Computed values

When CaLiAl [P-62m] is calculated with r2SCAN, the calculated E_gap is 0.00 eV. We ran PBEsol+SOC on Ni2ZrB2 [I4/mmm, tetragonal] and found that its calculated E_gap is 0.00 eV. When MgGeN2 (magnesium germanium nitride) [R3m, rhombohedral] is calculated with PBEsol, the calculated E_gap is 0.22 eV. As measured, MgGeN2 (Pna21) has a band gap of 4.28 eV (film, optical transmittance). We ran r²SCAN+D3(BJ) on InSe (indium monoselenide) [C2/m, monoclinic] (uniaxial strain ε = -1.5% along [001]) (remark: doubtful: it relaxed to a cell whose proportions differ from the given one's by over 8%) and found that its calculated E_gap is 1.27 eV. Measurements on unstrained InSe (rhombohedral, R3m) find a band gap of 1.32 eV (indirect). We ran r2SCAN on SrZn2SnSi [I4mm] and found that its calculated E_gap is 0.00 eV. We ran AM05 on Zn3Cd2S3Se2 [R3m, rhombohedral] and found that its calculated E_gap is 0.90 eV. When AgCaAs [F-43m, cubic] is calculated with B1WC, the calculated E_gap is 0.49 eV. We ran r²SCAN+D3(BJ)-ATM on LaY2Cd [P4/mmm] (on the lattice of LaY2In) and found that its calculated E_gap is 0.00 eV. When LiAgTa2O6 [R3] is calculated with HSE06, the calculated E_gap is 3.99 eV. When AlInSc2N4 [Cm, monoclinic] is calculated with HSE06, the calculated E_gap is 2.46 eV. When CuAuSb2Se4 [I-4, tetragonal] is calculated with CAM-B3LYP, the calculated E_gap is 3.00 eV. We ran HSE06 on InCuLaSr [F-43m, cubic] (using the SrLaAuIn cell parameters) and found that its calculated E_gap is 0.00 eV.